Simulation summary

hexagonal Pt6TiSi2 (P-6), -1% biaxial strain in the (0001) plane
functional: rSCAN
atomic volume: 14.9 Å3/atom

Li2AsBiO6 (R3)
functional: PET-OMAD-S+D3(BJ) (machine-learned potential)
atomic volume: 10.6 Å3/atom

InTe (Fm-3m)
functional: PBE+D3(BJ)
atomic volume: 29.3 Å3/atom
lab value: volume 29.22 Å³/atom (diffraction)

orthorhombic TiSi (Cmmm)
functional: r²SCAN
atomic volume: 14.4 Å3/atom